With PBEsol, we obtain for MoPt2-type WPt₂ a volume of 15.0 Å^3/atom.
Calculations on C15 TiCo₂ (+1% biaxial strain in the (110) plane) with HSE06 (remark: without LO-TO splitting) yield a highest phonon wavenumber at q = 0 (without LO–TO splitting) of 382 1/cm.
With WC, we obtain for intermetallic NbMo₂In₉ (Fmmm, no. 69) (remark: doubtful: it includes the strain energy of another functional's geometry) a mixing energy relative to MoIn₃ and NbIn₃ in the I4/mmm structure of 4.053 meV/atom.
With WC, we obtain for Hf₄S₃Se₃Te₂ (P3m1, no. 156) a theoretical energy gap of 0.00 eV.
With HSE06, we obtain for PbGeS₂ (Amm2, no. 38) a theoretical Eg^dir of 1.522 eV.
Calculations on delafossite AgInO2 (R-3m) (+2% uniaxial strain along [11-20], other dimensions held) with HSE06 yield a theoretical energy gap of 1.60 eV. Experimentally, unstrained AgInO2 (α, delafossite, R-3m) has a band gap of 1.92 eV.
Calculations on intermetallic ScCu₄Cd (F-43m, no. 216) (+1.2% biaxial strain in the (110) plane) with r2SCAN yield an average DOS within approximately ±0.2 eV of the Fermi level of 0.470 states/eV per atom, an energy relative to the unstrained structure of 2.971 meV/atom and a direction-averaged in-plane stress σip (positive for tension) of 2.704 GPa.
Calculations on Cs2YbCl4 (I4/mmm) with HSE06 yield a theoretical energy gap of 2.77 eV.
With r2SCAN, we obtain for intermetallic NiSn (P6₃/mmc, no. 194) (+0.75% uniaxial strain along [0001]) a volume of 17.0 Å^3/atom. Measurements on unstrained NiSn (P63/mmc) find a volume of 18.18 Å³/atom (diffraction).
With HSE06, we obtain for intermetallic Ti₃MoIr₂ (Cmmm, no. 65) (remark: doubtful: it includes the strain energy of another functional's geometry) an enthalpy of formation of -0.90 eV/atom.
With HISS+SOC, we obtain for barium antimonide (Ba₂Sb) (Fm-3m, no. 225) (remark: without LO-TO splitting) a highest phonon wavenumber at q = 0 (without LO–TO splitting) of 108 1/cm.
With r2SCAN+D3(BJ), we obtain for BaSe2 (I4/mmm) a CBM effective mass of 0.88 m_e.
Calculations on Al3P2As (Imm2) with PBEsol (remark: doubtful) yield a CBM effective mass of 0.31 m_e.
Calculations on intermetallic TaPt₈ (I4/mmm, no. 139) (+1.6% uniaxial strain along [100]) with PET-OMat-S (machine-learned potential) yield a volume of 15.8 Å^3/atom.
Calculations on indium aluminum gallium selenide (In₂AlGaSe₄) (I-42m, no. 121) with r2SCAN yield an average DOS within approximately ±0.2 eV of the Fermi level of 0.080 states/eV per atom.
With r2SCAN, we obtain for ZrVCSi (P-3m1, no. 164) (on the lattice of TiVCSi) an average DOS within approximately ±0.2 eV of the Fermi level of 0.376 states/eV per atom.
Calculations on silver zinc lead sulfide (Ag₂ZnPbS₄) (I-4, no. 82) with HSE06 yield an enthalpy of formation of -0.36 eV/atom.
With sX-LDA, we obtain for GeSi₅ (Imm2, no. 44) (+3% uniaxial strain along [001]) a theoretical Eg^dir of 1.377 eV.
With MVS, we obtain for FeSi-type RuGe (+0.75% biaxial strain in the (111) plane) (remark: doubtful: the gap is so narrow that the bands may be crossed or inverted) a theoretical Eg^dir of 0.280 eV. Measurements on unstrained RuGe (B20 cubic, P213) find a band gap of 0.15 eV (ceramic, electrical resistivity).
Calculations on magnesium gold gallium germanide (Mg₃AuGa₃Ge₂) (P-62m, no. 189) with PBEsol yield a bulk modulus B of 71 GPa.
With r2SCAN+rVV10, we obtain for Sn₃SSe₅ (P3m1, no. 156) a wavenumber of the lowest-lying optical phonon at the Brillouin zone centre (negative if imaginary) of 19.14 1/cm.
Calculations on intermetallic TiCuAl₄ (I4/mmm, no. 139) with SCAN yield an average DOS within approximately ±0.2 eV of the Fermi level of 0.830 states/eV per atom.
Calculations on LaAgCdAs2 (P3m1) with vdW-DF-cx (remark: doubtful: it includes the strain energy of another functional's geometry) yield an enthalpy of formation of -0.67 eV/atom.
Calculations on BaAl2O4 (P6322) (-1.5% uniaxial strain along [1-100]) with PET-MAD-S 1.6+D3(BJ) (machine-learned potential) (remark: without LO-TO splitting) yield a highest phonon wavenumber at q = 0 (without LO–TO splitting) of 966 1/cm.